{"formula": "FeB-type HfSi", "sg": "Pnma", "case": "neutral Hf vacancy, 32-atom cell, Si-rich", "xc": "GGA-PBEsol", "formation energy E_f [eV]": 1.96}
{"formula": "(101̄0)-oriented AuAg surface", "sg": "R3̄m", "case": "d_slab = 5.9 Å", "xc": "WC", "computed energy gap [eV]": 0.00}
{"formula": "GeO", "case": "sheet", "xc": "r²SCAN", "CBM depth below vacuum [eV]": 2.89}
{"formula": "(1 0 0)-oriented FeSeS surface", "sg": "Pmn2₁", "case": "d_slab = 3.5 Å", "xc": "GGA-PBE", "remark": "doubtful", "E_vac − E_F [eV]": 5.12}
{"formula": "(112̄0)-oriented CaBe₂As₂ surface", "sg": "P3̄m1", "case": "d_slab = 11.4 Å", "xc": "DFT-LDA", "CBM depth below vacuum [eV]": 3.14}
{"formula": "dicalcium nitride", "sg": "R3̄m", "experimental value": "volume 24.02 Å³/atom (298 K, diffraction)", "xc": "r²SCAN", "average volume per atom [Å^3/atom]": 24.1}
{"formula": "HfNb₃C₄", "sg": "R3̄m", "xc": "r²SCAN", "DOS within ~0.4 eV of E_F [states/eV per atom]": 0.303}
{"formula": "InGa3Te2Se2", "sg": "P3m1", "xc": "PBE+D3(BJ)", "a-axis lattice constant [Å]": 3.989, "length of lattice vector c [Å]": 16.33}
{"formula": "ZrTaNb₄N₆", "sg": "Cm", "xc": "PET-MAD-S 1.6 (machine-learned potential)", "transverse wave speed c_T in a polycrystalline solid [km s⁻¹]": 4.772, "Θ_D (elastic) [K]": 700.6}
{"formula": "GeBi₂Te₄", "case": "nanosheet", "xc": "GGA-PBE", "CBM depth below vacuum [eV]": 4.24}
{"formula": "(1 0 0)-oriented gallium bismuthide surface", "sg": "P4/nmm", "case": "d_slab = 7.0 Å", "xc": "MS2", "DOS within ~0.2 eV of E_F [states/eV per atom]": 0.551}
{"formula": "titanium", "case": "slab model of the (001) surface, ≈12 Å thick, Ti → Fe substitution at the outermost Ti sites", "xc": "GGA-PBEsol", "magnetic moment per atom [μB per atom]": 0.66}